Calculated properties

ordered HfS1.25Te0.25Se0.5 (space group Cm); HSEsol; calculated VBM–CBM gap 0.60 eV
Ti2HfBa3O9 (space group P4mm), (001) in-plane biaxial strain of -1.2%; PBE; cell volume per atom 13.7 A^3/atom
PdTeSe (space group P21/c), +1.6% uniaxial strain along [001], other dimensions held; PBEsol (remark: doubtful: this method may have relaxed the cell to another structure than the given one); density of electronic states g(E) within roughly 0.4 eV on either side of the Fermi level 0.583 states/eV per atom; total energy per atom referenced to zero strain 2.561 meV/atom; σ (uniaxial, tension positive) 2.163 GPa
2H-aluminium phosphide, (11-20) in-plane biaxial strain of -2.4%; r2SCAN; mh* (harmonic average over directions) 0.501 m_e; total energy per atom referenced to zero strain 13.70 meV/atom; mean in-plane stress σ∥ (positive = tensile) -4.450 GPa
CsZnF3 (space group Pm-3m); PET-MAD-S 1.6 (machine-learned potential); cell volume per atom 15.0 A^3/atom
MoSSe (space group P3m1); GFN1-xTB (tight binding) (remark: doubtful: it relaxed to a cell whose proportions differ from the given one's by over 8%); cell volume per atom 19.0 A^3/atom
Ga2InN2As (space group P3m1), (11-20) in-plane biaxial strain of -1%; PET-MAD-S 1.6 (machine-learned potential); total energy per atom referenced to zero strain 2.249 meV/atom; mean in-plane stress σ∥ (positive = tensile) -2.249 GPa
copper iron tin sulfide (Cu2FeSnS4) (space group I-42m), +4.5% axial strain in the [110] direction; RPBE; density of electronic states g(E) within roughly 0.2 eV on either side of the Fermi level 0.297 states/eV per atom; spin polarization around the Fermi energy -57.48 %; largest atomic spin magnetic moment 3.185 μ_B
ordered Mg0.5Zn0.5O (space group P-4m2), at 12 gigapascals; PBE; calculated Eg (direct) 2.262 eV [experiment: Mg0.5Zn0.5O (alloy, P63mc): band gap = 4.5 eV (film)]
Ge2N2O (space group Cmc21), +1.2% axial strain in the [001] direction; PET-OMat-S (machine-learned potential); total energy per atom referenced to zero strain 1.488 meV/atom; σ (uniaxial, tension positive) 2.557 GPa
hexagonal lanthana (space group P-3m1), +0.75% axial strain in the [1-100] direction; MACE-MPA-0 (machine-learned potential); total energy per atom referenced to zero strain 0.158 meV/atom; σ (uniaxial, tension positive) 0.407 GPa
IrTiSr2O6 (space group I4/m); r2SCAN; cell volume per atom 12.2 A^3/atom
NiSbO3 (space group P4mm); LDA; density of electronic states g(E) within roughly 0.4 eV on either side of the Fermi level 0.424 states/eV per atom
In3BP3Sb (space group P3m1); PBEsol; density of electronic states g(E) within roughly 0.2 eV on either side of the Fermi level 0.226 states/eV per atom
CuAuCs2O2 (space group C2/m); B3LYP; calculated Eg (direct) 2.701 eV
ordered Mg0.5Zn0.5WO4 (space group P2); PET-OMat-S (machine-learned potential); bulk modulus K 136 GPa
Ba2NF (space group P-3m1), (0001) in-plane biaxial strain of +1.5%; PBE (remark: without LO-TO splitting); highest-frequency Γ mode without LO–TO splitting 398 cm-1
ordered RuGe0.5Si0.5 (space group P21), -0.8% axial strain in the [001] direction; HSE06@PBE (remark: doubtful: the step to a band edge, which was taken from another method's bands, may not hold here); calculated Eg (direct) 0.318 eV [experiment: unstrained RuGe0.5Si0.5 (alloy, P213): band gap = 0.2 eV (electrical transport)]
cobalt aluminide (CoAl) (space group Pm-3m), same cell size and shape as IrAl; PBE; bulk modulus K 85 GPa [experiment: unstrained CoAl (CsCl type, Pm-3m): bulk modulus = 162 GPa]
Al2EuSi2 (space group P-3m1), same cell size and shape as CaAl2Si2; r2SCAN+rVV10; magnetic moment per atom 1.38 Bohr magnetons per atom [experiment: unstrained Al2EuSi2 (P-3m1): saturation moment per atom = 1.4 μB (single crystal, in a saturating field, 2 K, SQUID magnetisation)]
AlBP2 (space group P-6m2); PBE+D3(BJ); cell volume per atom 19.5 A^3/atom
In2GaP3 (space group P3m1), +1.5% uniaxial strain along [0001]; GFN1-xTB (tight binding); cell volume per atom 25.0 A^3/atom
copper tungsten sulfide (Cu2WS4), 2D slab, both in-plane lattice constants changed by +2%; r2SCAN (remark: without LO-TO splitting); highest-frequency Γ mode without LO–TO splitting 460 cm-1
ZrHf2C3 (space group Cmcm), (001) in-plane biaxial strain of -2.4%; r2SCAN; density of electronic states g(E) within roughly 0.4 eV on either side of the Fermi level 0.117 states/eV per atom